DFT results

compound	space group	case	functional	remark	result	lab value
Cu-Al compound CuAl4	I4/mmm	-	PBE+D4	-	average DOS within approximately ±0.2 eV of the Fermi level 0.328 states/eV per atom	-
wurtzite aluminum nitride	P63mc	+0.5% uniaxial strain along [1-100]	DFT (LDA)	-	computed bandgap 4.16 eV	unstrained AlN (adamantine, P63mc): band gap = 6.2 eV (300 K)
SnGeSi4	P3m1	-	DFT-r2SCAN	-	formation energy from the elements 0.10 eV atom⁻¹	-
tetragonal BiOCl	P4/nmm	-	GW (G₀W₀@PBEsol)	-	computed bandgap 3.59 eV	band gap = 3.19 eV
LaLuAl2O6 (lanthanum lutetium aluminum oxide)	I-42m	-	DFT-PBEsol	-	conduction-band effective mass 0.72 m_e	-
tungsten sulfoselenide	P-3m1	+2.4% uniaxial strain along [1-100]	HSE06@PBE	-	computed bandgap 1.17 eV	WSeS (P3m1): optical gap = 1.89 eV (film, 1 layer, 4 K, reflectance contrast and photoluminescence)
Ni-Zn-In-Bi compound NiZnInBi	P3m1	+1.5% biaxial strain in the (0001) plane	DFT-PBEsol	-	average DOS within approximately ±0.2 eV of the Fermi level 0.401 states/eV per atom; average Fermi velocity 8.044 10⁵ m/s; mean biaxial stress (tension positive) 2.133 GPa	-
In2SeS	-	atomically thin sheet	DFT-PBEsol	-	average in-plane Young's modulus of the sheet 54.03 N/m	-
Ge2ZrTiO6	P4mm	-	SevenNet-0 (machine-learned potential)	-	lowest ω_opt(Γ) (< 0 if imaginary) -181.8 cm⁻¹	-
MoSSe	-	atomically thin sheet, +1% biaxial strain in its plane	GFN1-xTB (tight binding)	-	E_strain 1.904 meV/atom; mean in-plane stress (σ_xx + σ_yy)/2 (negative in compression) 0.954 N/m	-
hafnium trisulfide	P21/m	-	PET-OMat-S+D3(BJ) (machine-learned potential)	-	isotropic shear modulus μ (Hill approximation) 26.58 GPa; isotropic Young's modulus in the Voigt–Reuss–Hill (VRH) scheme 66.22 GPa; Voigt-Reuss-Hill Poisson ratio ν_VRH 0.246	-
GeCr2SiTe6	R3	-	DFT (LDA)	-	net magnetization 0.60 μ_B/atom	-
CsCl-type ZrRh	-	-	DFT-PBE	-	V/N 17.9 Å3/atom	volume = 17.24 Å³/atom (diffraction)
W2S3Te	Imm2	-	B3LYP	-	computed minimum direct band gap 1.524 eV	-
hexagonal close-packed aluminum	-	+0.5% biaxial strain in the (0001) plane	PET-OMat-S (machine-learned potential)	without LO-TO splitting	maximum zone-center phonon frequency (no LO-TO splitting) 286 cm⁻¹	-
PdNi3Si4 (palladium nickel silicide)	Pm	+3.6% uniaxial strain along [001]	DFT (LDA)	-	average DOS within approximately ±0.2 eV of the Fermi level 0.329 states/eV per atom	-
AlBNP	P-6m2	-2.4% biaxial strain in the (0001) plane	revPBE+D3	-	computed minimum direct band gap 0.895 eV	-
L21 Cu2CoSn	-	at 4 GPa	DFT-PBEsol	-	V/N 12.9 Å3/atom	-
Ge2PBr	-	sheet, +1% biaxial strain in its plane	HSEsol	-	E_vac − E_CBM 4.19 eV	-
ScGaGeSiO7	P1	-3% biaxial strain in the (001) plane	r2SCAN+D3(BJ)-ATM	-	direction-averaged optical dielectric constant 3.472; directionally averaged long-wavelength refractive index 1.863	-
SnHfS2Se2	-	atomically thin sheet	DFT-HSE06	-	computed bandgap 0.16 eV	-
Bi4Sb2Te5Se	P3m1	-	SevenNet-0+D3(BJ) (machine-learned potential)	-	isotropic shear modulus μ (Hill approximation) 12.59 GPa; isotropic Young's modulus in the Voigt–Reuss–Hill (VRH) scheme 34.23 GPa; c11 64.08 GPa; c12 29.59 GPa; c13 34.22 GPa; c33 45.68 GPa	-
Pd-Al-Ga compound Pd7Al2Ga2	P-6m2	-	DFT-PBE	-	volumetric mass density 8.931 g cm⁻³; mean NN distance 2.571 angstrom; cell parameter a 4.283 angstrom; lattice parameter c 10.98 angstrom; average Pd-site bond length (first coordination sphere) 2.777 angstrom	-
YSc2GaN4 (yttrium scandium gallium nitride)	P1	-	DFT (LDA)	-	formation energy from the elements -1.91 eV atom⁻¹	-
yttrium niobate	P-4m2	-	MACE-MPA-0+D3(BJ) (machine-learned potential)	-	V/N 11.5 Å3/atom	YNbO4 (C2/c): volume = 12.22 Å³/atom (diffraction)
Hf4ZrN5 (hafnium zirconium nitride)	I4/mmm	-	LAK	-	average DOS within approximately ±0.2 eV of the Fermi level 0.295 states/eV per atom	-
Ga3Al5N8 (gallium aluminum nitride)	P3m1	P3m1 order with 25% unlike pairs	DFT (LDA)	-	computed bandgap 3.05 eV	-
In4Se3S	-	atomically thin sheet, +1.6% biaxial strain in its plane	DFT-PBEsol	doubtful	ionization potential (IP) 5.87 eV	-
cesium platinide	P63/mmc	-	rSCAN	-	V/N 38.5 Å3/atom	-
6H-SiC	P63mc	-	DFT-r2SCAN	-	cell parameter a 3.078 angstrom; lattice parameter c 15.10 angstrom; volumetric mass density 3.225 g cm⁻³; mean NN distance 1.885 angstrom	a = 3.073, c = 15.079 Å (6H), density = 3.2 g/cm³ (α (6H))
Li-In compound Li3In	I4/mmm	-	PW91	-	average DOS within approximately ±0.2 eV of the Fermi level 0.392 states/eV per atom; average Fermi velocity 6.862 10⁵ m/s	-
Ir3Al	Pm-3m	-	AM05	-	computed bandgap 0.00 eV	-